GGA-PBE run on HfZrTiN₃(010) [Imm2], 4.5 Å film finished: specific surface energy = 1.38 J/m^2
LDA run on rhombohedral tetraaluminium tricarbide(112̄0), 5.0 Å film finished: calculated min. direct gap = 0.379 eV
MACE-MPA-0 (machine-learned potential) run on ordered HgS₀.₅Se₀.₅ [P3m1], neutral point defect V_{Se}, under -3% of biaxial strain in the (0001) plane, 36-atom cell, from the pure elements finished: formation energy = 0.84 eV
BLYP run on NiSi [Pmmn], (010) surface, 14.6 Å film finished: calculated bandgap = 0.00 eV; vs measured: bulk NiSi (Pnma): band gap 0 eV (a metal, no gap)
GGA-PBE run on MnZn3 [P63/mmc], (0001) surface, 6.5 Å film finished: calculated bandgap = 0.00 eV
LDA run on EuGe2-type calcium disilicide(112̄0), 11.6 Å film (remark: doubtful: it includes the strain energy of another functional's geometry) finished: specific surface energy = 0.97 J/m^2
r²SCAN run on TaMoC₂(112̄0) [P6̄m2], 5.9 Å film finished: WF = 4.16 eV
r²SCAN run on BaAgAs(112̄0) [P6₃/mmc], 4.5 Å film finished: average nearest-neighbor distance ⟨d_NN⟩ = 2.778 angstrom, slab thickness between the outermost nuclei = 2.177 angstrom, smallest interatomic separation = 2.531 angstrom